Crystal	Symmetry	Method	Result	observed
ZnTe	F-43m	PET-OMAD-S+D3(BJ) (machine-learned potential)	volume 27.0 Å³ per atom	volume = 28.08 Å³/atom (diffraction)
NbW₃	P4/mmm, tetragonal	HSE06	elastic constant C13 183.6 GPa; elastic constant C33 497.0 GPa; elastic constant C44 114.0 GPa; Poisson's ratio (Hill average) 0.306; longitudinal speed of sound in a polycrystal 5.300 km/s; transverse speed of sound in a polycrystal 2.804 km/s	-
ordered MgS₀.₈Se₀.₂	I4/mmm, tetragonal	AM05	energy of formation -1.34 eV per atom	-
Ca₂PtH₄	I4/mmm, tetragonal	PET-OMat-S (machine-learned potential)	shear modulus (Hill average) 32.43 GPa; Young's modulus (Hill average) 80.40 GPa; elastic constant C11 105.5 GPa; elastic constant C12 25.24 GPa; elastic constant C13 24.05 GPa; elastic constant C33 105.8 GPa	-
Rb₄AuICl₂	P2/m, monoclinic	r2SCAN	static permittivity 5.3	-
ZnPt₂Si₂	C2/m, monoclinic	PET-OMAD-S (machine-learned potential)	lowest optical phonon at the zone centre (negative if imaginary) 54.55 cm⁻¹	-
LiMgPtSn	F-43m, cubic	LDA	density of states within about 0.2 eV of the Fermi level 0.264 states/eV per atom; mean Fermi velocity 9.881 10⁵ m/s	-
CaZn₅S₄Se₂	P3m1, trigonal	HSE06	calculated smallest direct gap 2.503 eV; hole mass (harmonic mean over directions) 0.833 m_e	-